formula	system	theory	calculated energy gap [eV]	experiment
ScSbSeTe2	atomically thin sheet	PBE	0.81	-
2H-copper gallium oxide	-	GW (G₀W₀@PBE)	1.90	CuGaO2 (Pna21): band gap 1.47 eV (powder, diffuse reflectance absorption edge)